Simulation summary

PtTe (R-3m)
functional: LDA
volume: 22.1 Å³ per atom
experiment: volume = 22.65 Å³/atom (diffraction)